DFT results

compound  space group  case  theory  remark  result  observed
Zr3Ge (zirconium germanide)  Pm-3m  -  r2SCAN  -  density 7.062 g/cm³; mean distance to the nearest neighbour 3.065 Å; lattice constant a 4.334 Å; mean distance from the Zr site to its 12 nearest neighbours 3.065 Å  -
Zr2CO  P4mm  -  PBEsol  -  density of states within about 0.4 eV of the Fermi level 0.317 states/eV per atom; shear modulus (Hill average) 110.0 GPa; Young's modulus (Hill average) 283.8 GPa; elastic constant C11 391.5 GPa; elastic constant C12 219.2 GPa; elastic constant C13 84.83 GPa  -
Li2BaCaAs2 (lithium barium calcium arsenide)  P-3m1  -  PBEsol  -  hole mass (harmonic mean over directions) 0.180 m_e; shear modulus (Hill average) 33.08 GPa; Young's modulus (Hill average) 79.16 GPa; elastic constant C11 94.37 GPa; elastic constant C12 18.79 GPa  -
Cs2SrH4 (cesium strontium hydride)  I4/mmm  -  PET-MAD-S 1.6+D3(BJ) (machine-learned potential)  -  energy of formation -0.43 eV/atom  -
LiNi2Ge (lithium nickel germanide)  Immm  -  PBEsol  -  density of states within about 0.4 eV of the Fermi level 0.583 states/eV per atom; highest zone-centre vibration of the computed cell 475.6 cm⁻¹  -
W3N2 (tungsten nitride)  R-3m  -  LDA  -  density of states within about 0.2 eV of the Fermi level 0.495 states/eV per atom  -
CsRb2Br3 (cesium rubidium bromide)  P-3m1  on the lattice of CsRb2Cl3  HSE06  -  mean distance to the nearest neighbour 3.367 Å; mean distance from the Br site to its 6 nearest neighbours 3.392 Å  -
HgGa4P4Te  R3m  -  PET-OMat-S (machine-learned potential)  -  bulk modulus 63 GPa  -
Ag2CdSiSSe3  Cm  -1% biaxial strain in the (001) plane  SevenNet-0 (machine-learned potential)  without LO-TO splitting  top optical phonon 438 cm-1  -
intermetallic Au4AgSn3  Pmm2  +2% uniaxial strain along [001]  PET-OMat-S (machine-learned potential)  without LO-TO splitting  top optical phonon 166 cm-1  -
LaAlTa2O8 (lanthanum aluminum tantalum oxide)  Cmmm  -  WC  -  volume 12.4 Å³/atom  -
Na2InGaSe4 (sodium indium gallium selenide)  I-42m  -  PET-MAD-S 1.6 (machine-learned potential)  -  shear modulus (Hill average) 7.72 GPa; Young's modulus (Hill average) 21.54 GPa; elastic constant C11 42.46 GPa; elastic constant C12 36.91 GPa; elastic constant C13 23.96 GPa; elastic constant C33 55.90 GPa  -
Mg4SiGeO8  P3m1  -  MACE-MPA-0 (machine-learned potential)  -  elastic Debye temperature 602.5 K  -
delafossite cuprous aluminate  R-3m  +1.5% biaxial strain in the (10-10) plane  r2SCAN  without LO-TO splitting  top optical phonon 745 cm-1  unstrained CuAlO2 (rhombohedral delafossite, R-3m): highest zone-centre phonon = 767.2 cm⁻¹ (Raman spectroscopy)
intermetallic VTi2W3  P4/mmm  -  MACE-MPA-0 (machine-learned potential)  -  bulk modulus 180 GPa  -
TaNbCN  R3m  -  PBEsol  -  energy of formation -0.93 eV/atom  -
LaRhAl4Si2 (lanthanum rhodium aluminum silicide)  P4/mmm  -  r2SCAN  -  phonon-limited resistivity at 300 K 34.3 μΩ cm  -
Ca3Al2S6 (calcium aluminum sulfide)  R3  -  LDA  -  hole mass (harmonic mean over directions) 3.556 m_e  -
intermetallic IrRhAgGa  F-43m  -  PBEsol  -  energy of formation 0.00 eV/atom  -
boron monoselenide  P-3m1  -  r²SCAN+D3(BJ)  -  volume 16.4 Å³/atom  -
MgPb3Sn2Se6 (magnesium lead tin selenide)  P3m1  -  PBEsol  -  elastic constant C44 44.68 GPa; Poisson's ratio (Hill average) 0.275; longitudinal speed of sound in a polycrystal 3.666 km/s; transverse speed of sound in a polycrystal 2.043 km/s; elastic Debye temperature 227.5 K  -
NaLiCa2AsP  Pm  -  HSEsol  -  volume 24.6 Å³/atom  -
MgGaAlSeS2Te  P1  -0.8% biaxial strain in the (001) plane  PBEsol  -  static permittivity 9.3  -
Na2SnGeI6  R3  -  LDA  -  volume 35.3 Å³/atom  -
Cs2PdSe2 (cesium palladium selenide)  Immm  -  RS-DDH+SOC  -  theoretical smallest direct gap 2.584 eV  -
Ti4Co2Al3Ga3  I4/mmm  -  LDA  doubtful: it includes the strain energy of another functional's geometry  energy of mixing from Ti2CoAl3 and Ti2CoGa3 in the P4/mmm structure -3.651 meV/atom  -
AlIn3Sb4  P-43m  -  SCAN+rVV10  -  energy of mixing from InSb and AlSb in the F-43m structure 5.903 meV/atom  -
silver gallium oxide  I-42d  +1.2% uniaxial strain along [110]  PBEsol  -  volume 13.4 Å³/atom  unstrained AgGaO2 (Pna21): volume = 13.59 Å³/atom (293 K, diffraction)
RbMg4Sb3 (rubidium magnesium antimonide)  P4/mmm  -  PET-MAD-S 1.6+D3(BJ) (machine-learned potential)  -  shear modulus (Hill average) 16.51 GPa; Young's modulus (Hill average) 40.85 GPa; elastic constant C11 66.13 GPa; elastic constant C12 9.79 GPa; elastic constant C13 11.61 GPa; elastic constant C33 40.22 GPa  -
K3RbPd2O4  Cm  -  r2SCAN  -  volume 16.6 Å³/atom  -
zinc metastannate  C2/m  -  rVV10  -  energy of formation -1.62 eV/atom  -
intermetallic Cu2In  C2/c  -  r2SCAN  -  volume 14.8 Å³/atom  -